Calculated properties

According to DFT-HSE06, Zr2CO2 (space group R-3m) has a calculated band gap of 1.63 eV.
According to r2SCAN+rVV10, TiOsP (space group P-62m) has a calculated band gap of 0.00 eV. As measured, TiOsP (P-62m) has a band gap of 0 eV (C22 (Fe2P type), a metal, no gap).
At the DFT-HSE06 level, BaTa2Se4 (space group Cmm2) shows a calculated band gap of 0.86 eV.
According to DD-r2SCANH with spin-orbit coupling, MgInSe2 (space group I-4) has a calculated band gap of 0.95 eV.
At the r2SCAN+rVV10 level, Cs2AgTaS4 (space group P-1) shows a calculated band gap of 2.53 eV.
At the DFT-HSE06 level, TlAtF6 (space group Cmme) shows a calculated band gap of 4.37 eV.
At the DFT-r2SCAN level, Ga2Al4O9 (space group P-3c1) shows a calculated band gap of 5.54 eV.
At the DFT-HSE06 level, MnCrF5 (space group C2/c) shows a calculated band gap of 4.10 eV.
According to DFT-HSE06, Be2HBO3F2 (space group P1) has a calculated band gap of 7.99 eV.
According to DFT-HSE06, Rb2HgCl2F2 (space group I4/mmm) has a calculated band gap of 3.61 eV.
According to DFT-HSE06, ZnSb2O6 (zinc antimonate) (space group P-31m) has a calculated band gap of 3.51 eV. As measured, ZnSb2O6 (P42/mnm) has an optical gap of 3.38 eV (the weak onset of a forbidden direct transition, at an unstated temperature, from a Tauc plot, on a single crystal).
According to r2SCANh, NaAg3TiS4 (space group P-43m) has a calculated band gap of 2.42 eV.
At the DFT-HSE06 level, Li2SiAs2 (space group P212121) shows a calculated band gap of 1.96 eV.
At the DFT-r2SCAN level, CuAcOS (space group P4/nmm) shows a calculated band gap of 1.96 eV.
According to r2SCANh, Mg2SiS4 (space group R-3) (no spin) has a calculated band gap of 4.26 eV.
At the DFT-HSE06 level, YAgS2 (space group I41md) shows a calculated band gap of 1.88 eV.
At the DFT-HSE06 level, NaPrMn2O6 (space group R32) (remark: 4f levels left out) shows a calculated band gap of 2.41 eV.
According to DFT-r2SCAN, CuNbS2 (space group P-3m1) has a calculated band gap of 0.00 eV.
According to DFT-HSE06, Ag2PSe3 (space group P-1) has a calculated band gap of 1.54 eV.
At the r2SCAN+rVV10 level, Au2TcBr6 (space group I4/m) shows a calculated band gap of 0.89 eV.
At the DFT-r2SCAN level, LiMg2OsH5 (space group I4mm) shows a calculated band gap of 1.69 eV.
At the DFT-r2SCAN level, Mg16ZrAl12 (space group I-43m) shows a calculated band gap of 0.00 eV.
At the DFT-PBE level, KMgGeSe3 (space group Cm) shows a calculated band gap of 1.92 eV.
At the DFT-r2SCAN level, Ti5WSi4 (space group P4/m) shows a calculated band gap of 0.00 eV.